Simulation summary

Q: What does PBEsol give for a neutral silicon-on-germanium antisite defect in ordered Ge1.5Si1.5N4 (P-6) (28-atom cell, from the pure elements)?
A: The formation energy is -2.45 eV.

Task: estimate the PET-OMAD-S (machine-learned potential) result for the (11-20) surface plane of ordered MgCl1.5Br0.5 (P-6m2) (4.3 Å film).
Answer: surface energy 0.06 J/m2

Q: What does HSE06@PBE give for the (0001) surface plane of β-silicon nitride (4.4 Å film)?
A: The calculated smallest direct gap is 2.697 eV.
Experimentally, bulk Si3N4 (cubic spinel, Fd-3m) has a band gap of 4.8 eV (powder, soft X-ray absorption and emission spectroscopy).

Task: estimate the PBE+D3(BJ) result for a neutral indium-on-sulfur antisite defect in ordered In0.25Ga0.75Se0.75S0.25 (P3m1) (32-atom cell).
Answer: mean outward shift of the defect site's first shell of neighbours 0.044 Å and largest shift of a host atom 0.098 Å

Q: What does LDA give for ordered Al0.5Ga0.5P (P-4m2)?
A: The highest zone-centre vibration of the computed cell is 443.1 cm⁻¹.

Q: What does PBE give for beta-Nb2N (P-31m)?
A: The formation energy is -0.96 eV/atom.
Measurements on Nb2N (P-31m) find a formation enthalpy of -255.6 kJ/mol (298.15 K, combustion bomb calorimetry).

Q: What does PBEsol give for a neutral nitrogen-site vacancy in ordered W0.5Mo0.5N (P6_3/mmc) (32-atom cell, from the pure elements)?
A: The formation energy is 1.92 eV.

Task: estimate the PBE result for the (010) surface plane of Sr2HfO4 (Pbam) (10.3 Å film).
Answer: surface energy 1.08 J/m2